Computed values

| Compound | Space group | System | Method | Remark | Mean atomic volume [Å^3/atom] | measured |
|---|---|---|---|---|---|---|
| LuLi₂NaP₂ | P3̄m1 | - | DFT (r2SCAN) | - | 17 | - |
| MnBa₂P₂O₈ | C2/m | +0.8% isotropic strain within the (001) plane | DFT (PBEsol) | - | 16 | unstrained MnBa2P2O8 (P21/c): volume = 14.89 Å³/atom (diffraction) |
| Cu₂V | Cmcm | - | MACE-MPA-0 (machine-learned potential) | - | 13 | - |
| HfS₃ | P2₁/m | -0.5% uniaxial strain parallel to [010] | r²SCAN+D3(BJ) | - | 20 | - |
| MnAu4Mg3 | I4/mmm | +2.25% biaxial strain in the (001) plane | DFT (PBEsol) | - | 17 | - |
| In₅ReCe | P4/mmm | - | TM | - | 23 | - |
| HgSnPb₃S₅ | R3m | - | DFT (LDA) | - | 24 | - |
| ordered ScCu₂Si₀.₅Ge₀.₅C | Amm2 | - | DFT (PBEsol) | - | 13 | - |
| trirutile VTa₂O₆ | - | - | DFT (r2SCAN) | not the ground state | 12 | volume = 11.05 Å³/atom (diffraction) |
| ZrIr7 | Fm-3m | -2% uniaxial strain along [110] | PET-OMat-S (machine-learned potential) | - | 15 | - |
| PtGdSi | I4₁md | - | MACE-MPA-0 (machine-learned potential) | - | 21 | - |
| 4H-ZnS | - | -0.5% isotropic strain within the (112̄0) plane | DFT (r2SCAN) | - | 19 | unstrained ZnS (4-layer polytype, P63mc): volume = 19.81 Å³/atom (diffraction) |
| BiYLa₂Te₂ | Imm2 | +1.2% uniaxial strain parallel to [001] | hybrid DFT (HSE06) | - | 33 | - |
| NiPt₇ | Fm3̄m | -3% uniaxial strain parallel to [111] | hybrid DFT (HSE06) | doubtful | 15 | - |
| AlCuAgCo | Pmmm | - | MACE-MPA-0 (machine-learned potential) | - | 14 | - |
| ordered NaSbTe₀.₅Se₁.₅ | P1 | - | DFT (PBEsol) | - | 28 | - |
| Mo₂TiSi₃Ge₃ | C2 | -1.2% uniaxial strain parallel to [010] | PET-OMAD-S (machine-learned potential) | - | 14 | - |
| NiV₂ | I4/mmm | - | DFT (PBEsol) | - | 12 | - |
| NaCs₂NF₆ | Fm3̄m | - | DFT (LDA) | - | 14 | - |
| Bi₂SnPb | I4̄2d | - | DFT (r2SCAN) | - | 44 | - |
| C₇H₅BrO₂ | P2₁ | - | HSE06+D3 | - | 11 | - |
| C₄H₁₂Br₆O₄Ta₂ | P1̄ | pressure: 1 GPa | r²SCAN+D3(BJ) | - | 14 | C4H12Br6O4Ta2 (P-1) at ambient pressure: volume = 14.38 Å³/atom (100 K, diffraction) |
| RuNi₂ | P2/m | - | DFT (PBEsol) | - | 11 | - |
| InNa₅F₈ | R3̄m | initialized in the R3̄m phase | DFT (PBEsol) | - | 15 | - |